α-PbO2-type GeO₂ by GGA-PBE -> static relative permittivity 15.2; vs observed: GeO2 (P42/mnm): static permittivity = 14.5 (single crystal, in the basal plane, infrared reflectance)
SrTiO₃ [P4mm], pressure: 15 GPa by GGA-PBEsol (remark: doubtful) -> static relative permittivity 134.0; vs observed: SrTiO3 (cubic, Pm-3m) at ambient pressure: static permittivity = 310
CuAu-I Ga₀.₅Al₀.₅As by GGA-PBEsol (remark: doubtful) -> static relative permittivity 13.6
2H-WSe₂ [P6₃/mmc], +4.5% biaxial strain parallel to (0001), zero out-of-plane strain by PBE+D3(BJ) (remark: doubtful) -> static relative permittivity 13.5; vs observed: unstrained WSe2 (P63/mmc): static permittivity = 9 (along c)
ordered AlP₀.₅As₀.₅ [R3m], (0001) biaxial strain, ε = +2.4% by GGA-PBEsol -> static relative permittivity 11.4
MgCd2ZnS4 [P3m1] by GGA-PBEsol -> static relative permittivity 8.7
Cs₂SiF₆ [Fm3̄m] by r2SCAN+D3(BJ)-ATM -> static relative permittivity 4.7
Zn3CdSnSiO8 [R3m] by GGA-PBEsol (remark: doubtful) -> static relative permittivity 18.2
rock-salt NaCl [Fm-3m] by PBE+D3(BJ) -> static relative permittivity 5.6; vs observed: static permittivity = 5.9 (halite, at 1 MHz)
ScAl2N3 [P3m1], -1% biaxial strain in the (0001) plane by GGA-PBEsol -> static relative permittivity 10.3
A-La₂O₃ by GGA-PBE -> static relative permittivity 30.7; vs observed: static permittivity = 30 (hexagonal)
GaBN₂ [P3m1] by GGA-PBEsol -> static relative permittivity 10.5